First-principles data

formula; space group; method; local spin moment on Os [Bohr magnetons]; measured
NaOsO3; Pnma; DFT-LDA; 0.00; ordered moment 1 μB (for Os, by neutrons and x-rays)
β-pyrochlore CsOs2O6; -; optB86b-vdW; 0.00; -
LiCa3OsO6; R-3c; HSE; 1.39; ordered moment 2.2 μB (for Os, neutron powder diffraction)
osmium dioxide (OsO2); P42/mnm; r2SCAN0; 0.94; -
C14 YOs2; P63/mmc; DFT-LDA; 0.00; -
ScOs2; P63/mmc; B3LYP; 0.24; -
hexagonal Laves phase LaOs2; -; RPBE; 0.00; -
RbOs2O6; Fd-3m; r2SCAN0; 1.07; -